Computed values

compound, symmetry, system, theory, remark, theoretical band gap [eV], experimental value
Ag5Sn, Cmmm, "(100) surface, 8.4 Å film", HSE06, -, 0.00, -
Bi5Se8, F-43m, "(001) surface plane, 6.0 Å film", HISS, -, 0.00, -
SnGeN2, Ima2, -, DD-RSH-CAM, -, 1.37, -
Ca4Zn2Al, R-3m, -, HSE06, -, 0.00, -
CeCu2Si2, I4/mmm, "(100) surface plane, 4.0 Å film", PBEsol, -, 0.00, "bulk CeCu2Si2 (I4/mmm): band gap = 0 eV (a metal, no gap)"
ZrTi2SnSe8, P2/m, -, rev-vdW-DF2, -, 0.00, -
W2S3Se, P2_1/m, "nanosheet, 1 layer", vdW-DF-cx, -, 1.85, -
gadolinium manganite, Pnma, "(100) surface plane, 11.1 Å film", HSE06, not the ground state, 1.55, "GdMnO3 (Pnma): optical gap = 1.2 eV (roughly, taken as an indirect gap, at an unstated temperature, from a Tauc plot of absorption, on a sol-gel sample)"
PtAu2, P-3m1, "(11-20) surface, 5.7 Å film", PBEsol, -, 0.00, -
TiVMo2N4, P2/m, -, PBEsol+DMFT, -, 0.00, -
CsBi2F7, -, "(100) surface slab, about 7 Å thick (on the ordered crystal's own axes), with H for the outermost F", HSE06, -, 4.88, -
V8W, I4/mmm, "(101) surface plane, 8.5 Å film", PBEsol, -, 0.00, -